First-principles data

[r²SCAN+rVV10] potassium tungsten chloride (K2WCl6) [#139]: volume per atom = 26 Å³/atom
[DFT-r2SCAN] intermetallic FePd [#141]: volume per atom = 14 Å³/atom
[DFT-PBE] NNb2Te2 [#166]: volume per atom = 21 Å³/atom
[DFT-PBE] RbPt2Se3 [R-3m]: volume per atom = 28 Å³/atom
[DFT-r2SCAN] barium manganese tin oxide (Ba2MnSnO6) [#166]: volume per atom = 14 Å³/atom
[DFT-r2SCAN] Ag4PbCu2O8 [I4/mmm]: volume per atom = 15 Å³/atom
[r²SCAN+rVV10] Al2SnO4 [Ama2]: volume per atom = 14 Å³/atom
[DFT-r2SCAN] titanium aluminum arsenide (Ti4AlAs) [#97]: volume per atom = 16 Å³/atom
[DFT-r2SCAN] ytterbium magnesium sulfide (YbMgS2) [#166]: volume per atom = 20 Å³/atom
[r²SCAN+rVV10] LuAgSe2 [I41md]: volume per atom = 23 Å³/atom
[DFT-HSE06] Lu4Al2O9 [P21/c]: volume per atom = 13 Å³/atom
[r²SCANh] yttrium tungsten oxide (YWO4) [#2]: volume per atom = 13 Å³/atom
[DFT-r2SCAN] Ag5Hg2O6 [C2/m]: volume per atom = 19 Å³/atom
[DFT-HSE06] silver copper fluoride (Ag3CuF6) [#87]: volume per atom = 14 Å³/atom
[DFT-r2SCAN] intermetallic Co5NiPt2 [#123]: volume per atom = 12 Å³/atom
[DFT-r2SCAN] rubidium potassium sulfide (RbKS) [#62]: volume per atom = 33 Å³/atom
[r²SCAN+rVV10] AsH2NaO4 [#14]: volume per atom = 9 Å³/atom
[DFT-r2SCAN] MnCo2B2 [Cmmm]: volume per atom = 9 Å³/atom
[DFT-r2SCAN] ruthenium osmium vanadium oxide (RuOsVO6) [#102]: volume per atom = 10 Å³/atom
[DFT-r2SCAN] CsNa3O4Si [#15]: volume per atom = 15 Å³/atom
[DFT-r2SCAN] cesium lanthanum selenide (CsLaSe2) [#166]: volume per atom = 36 Å³/atom
[r²SCAN+U] Co4F15 [P1]: volume per atom = 14 Å³/atom
[r²SCANh] zinc-blende GaN [#216]: volume per atom = 11 Å³/atom [expt.: GaN (P63mc): volume = 11.52 Å³/atom (diffraction)]
[DFT-HSE06] calcium ferrite-type Al2CaO4: volume per atom = 9 Å³/atom [expt.: Al2CaO4 (P21/c): volume = 12.76 Å³/atom (diffraction)]
[DFT-r2SCAN] calcium hafnium oxide (CaHfO3) [#155]: volume per atom = 13 Å³/atom
[DFT-r2SCAN] chromium gallium silicide (Cr5Ga2Si) [#140]: volume per atom = 14 Å³/atom
[DFT-r2SCAN] uranium beryllium silicide (U4BeSi3) [#25]: volume per atom = 18 Å³/atom
[r²SCAN+U] nickel tantalum oxide (Ni4Ta2O9) [#60]: volume per atom = 11 Å³/atom
[DFT-PBE] LiNi2Ga [Fm-3m]: volume per atom = 12 Å³/atom
[r²SCAN+rVV10] Rb2CeO3 [C2/m]: volume per atom = 19 Å³/atom
[DFT-HSE06] hafnium tantalum oxide (Hf2Ta2O9) [#1]: volume per atom = 10 Å³/atom
[DFT-PBE] lanthanum thorium oxide (La2Th5O13) [#166]: volume per atom = 15 Å³/atom